First-principles data

NaLa(SeO4)2 (space group #2) was studied in r2SCAN, where its volume equals 14.6 Å³ per atom. Within r2SCAN, MnPt4 (space group #12) is found to have a volume of 15.1 Å³ per atom. Experimentally, Cs3Cr2Br9 (P63/mmc) has a volume of 32.56 Å³/atom (diffraction). Within r2SCAN+U+rVV10, Cs3Cr2Br9 (space group P63/mmc) is found to have a volume of 32.3 Å³ per atom. GdLuAs2 (space group R-3m) was studied in r2SCAN, where its volume equals 24.2 Å³ per atom. Within r2SCAN, ZrNi9Zn2 (space group #123) is found to have a volume of 11.6 Å³ per atom. Cs2PaSe3 (space group #63) was studied in r2SCAN+rVV10, where its volume equals 40.9 Å³ per atom. Within r2SCAN, Sn3(AsO4)F3 (space group #146) is found to have a volume of 18.4 Å³ per atom. Eu4Ge4O11 (space group #35) was studied in r2SCAN, where its volume equals 12.1 Å³ per atom. Within r2SCAN+U, Li2PbCuF8 (space group #65) is found to have a volume of 11.8 Å³ per atom. Hf2Ir3Zn2 (space group #12) was studied in r2SCAN, where its volume equals 16.3 Å³ per atom. Fr2LaInBr6 (space group Fm-3m) was studied in r2SCAN+rVV10, where its volume equals 43.2 Å³ per atom. NpPuI6 (space group #15) was studied in r2SCAN+rVV10, where its volume equals 45.0 Å³ per atom.